Band gap: theory against experiment

LaRu4P12 (Im-3)
- expt.: 0 eV (a metal, no gap)
- calculated, LDA: 0.00 eV
- calculated, PBEsol: 0.00 eV
- calculated, PBE: 0.00 eV

LaCoGe3 (I4mm)
- expt.: 0 eV (a metal, no gap)
- calculated, HSE06: 0.00 eV
- calculated, LDA: 0.00 eV
- calculated, PBE: 0.00 eV

1T-SnSe2 (P-3m1)
- expt.: 1.0 eV
- expt.: 1.23 eV (piezoreflectance and absorption)
- calculated, r²SCAN: 0.62 eV
- calculated, GW (G0W0@LDA): 0.69 eV
- calculated, GW (G0W0@r2SCAN): 1.47 eV

LiLa3GeS7 (P63)
- expt.: 3.02 eV (hexagonal)
- calculated, r2SCAN+rVV10: 2.28 eV
- calculated, r²SCAN: 2.33 eV
- calculated, HSE06: 2.82 eV

A15 Ta3Ge (Pm-3n)
- expt.: 0 eV (A15 (Cr3Si type), a metal, no gap)
- calculated, PBEsol: 0.00 eV
- calculated, PBE: 0.00 eV
- calculated, LDA: 0.00 eV

Rb3Cu8S6 (C2/m)
- expt.: 0 eV (metallic, no gap)
- calculated, r²SCAN: 0.00 eV
- calculated, PBE: 0.00 eV

half-Heusler YPtSb
- expt.: 0.16 eV (high-temperature resistivity)
- calculated, PBEsol: 0.36 eV
- calculated, PBE0: 1.47 eV
- calculated, HSE06: 0.80 eV

gray tin (Sn)
- expt.: 0.0 eV (α, 0 K)
- calculated, HSE06: 0.00 eV
- calculated, PBE: 0.00 eV
- calculated, PBEsol: 0.00 eV

Gd4GaSbS9 (Aea2)
- expt.: 2.41 eV (orthorhombic)
- calculated, PBE0: 3.82 eV
- calculated, r²SCAN: 2.48 eV
- calculated, PBE: 1.45 eV

YB4 (P4/mbm)
- expt.: 0 eV (tetragonal, a metal, no gap)
- calculated, r²SCAN: 0.00 eV
- calculated, HSE06: 0.00 eV
- calculated, LDA: 0.00 eV

monoclinic double perovskite Sr2CaMoO6
- expt.: 2.7 eV (powder, diffuse reflectance)
- calculated, PBE: 2.39 eV
- calculated, r²SCAN: 2.77 eV
- calculated, HSE06: 3.79 eV

EuNi2P2 (I4/mmm)
- expt.: 0 eV (ThCr2Si2 type, a metal, no gap)
- calculated, HSE06: 0.00 eV
- calculated, r²SCAN: 0.00 eV
- calculated, PBE: 0.00 eV